[DFT (r2SCAN)] Tl2ZrF6 (P-3m1, No. 164): net magnetic moment μ = 0.0 Bohr magnetons per atom
[HSE (32% exact exchange) with Kumagai-Oba charge correction] Al27Ga21N48:Se: depth of the thermodynamic transition level ε(+/−) = -0.0881 eV, vertical ionization energy of the defect = 0.794 eV
[r²SCAN+rVV10] LaCoSn2(110) (Cmcm, No. 63), non-spin-polarized: surface energy = 1.2 J/m²
[r²SCAN+rVV10] Rb3LuBr6 (P21/c): formation energy = -2.1 eV/atom
[a learned potential, harmonic, on a structure that the potential relaxed and DFT didn't] Ba5Ni3Ga2O14 (P-3m1): lowest zone-center optical phonon frequency (MLIP, imaginary shown as negative) = -77 1/cm, ML-potential frequency of the top Gamma-point phonon excluding the LO shift = 799 1/cm, lowest vibrational wavenumber among modes that double the unit cell (machine-learned force field, negative when imaginary) = -76 1/cm, wavenumber of the largest imaginary mode from a machine-learned force field (written as negative, 0 if absent) = -77 1/cm, maximum phonon frequency (machine-learning potential) = 815 1/cm
[r²SCAN, with faces that a learned potential relaxed and DFT didn't] Tl2PtF6 (P-3m1, No. 164): formation energy of a 5 nm nanoparticle from MLIP-relaxed slabs (no DFT relaxation) = -1.828 eV/atom
[DFT (r2SCAN)] SrBeO2(100) (I-42d, No. 122), alternative termination (remark: perhaps lowered by a distortion): surface energy = 0.5 J/m²
[vdW-DF-cx] RhTeI (P3m1, No. 156): formation energy = -0.3 eV/atom
[DFT (r2SCAN)] Zr12P13Se11 (Pmm2): net magnetic moment μ = 0.0 Bohr magnetons per atom
[r²SCAN] 4H polytype of SiC containing 10^18.4 Al dopant atoms/cm³ after 2050 °C growth in a 10^−1 bar hydrogen ambient with anion share 1 followed by annealing at 2050 °C (remark: hydrogen from H2 or its compound with the anion, whichever gives it the lower chemical potential): log₁₀(p/cm⁻³) = 17.75, acceptor level EA = 0.160 eV, supersaturation Δμ = -1.64 eV
[r²SCAN+rVV10] Rb2Yb5Si12 (P-4m2): net magnetic moment μ = 0.0 Bohr magnetons per atom
[r²SCAN+rVV10] Nd2TeS2 (P-3m1): average volume per atom = 29 Å3/atom [experimental value: volume = 28.33 Å³/atom (diffraction)]